At the r2SCAN level, Pt5NiGe3Si [Amm2] (remark: doubtful: it includes the strain energy of another functional's geometry) shows an E_f of -0.47 eV per atom.
At the MS2 level, TlInV2O6 [R-3] (R-3 chemical order, 0% hetero-pairs) (remark: doubtful: it includes the strain energy of another functional's geometry) shows an E_f of -1.62 eV per atom.
At the SevenNet-0 (machine-learned potential) level, Na4CTe6O [P-62m] (remark: doubtful: it relaxed to a cell whose proportions differ from the given one's by over 8%) shows an E_f of -0.19 eV per atom.
According to PET-OMat-S (machine-learned potential), PdCoB2 [I-4m2] has an E_f of -0.12 eV per atom.
At the SevenNet-0 (machine-learned potential) level, V2CrFe [P4/mmm] shows an E_f of -0.21 eV per atom.
According to PBE, TiCu [R-3m] has an E_f of 0.11 eV per atom. When TiCu (P4/nmm) is measured, the formation enthalpy is -22.2 kJ/mol (powder, calorimetry).
According to rev-vdW-DF2, TiPtS2Se2 [P2/m] has an E_f of -0.84 eV per atom.
According to PBE, TaTiN2 [Cm] (remark: doubtful: it includes the strain energy of another functional's geometry) has an E_f of -1.01 eV per atom.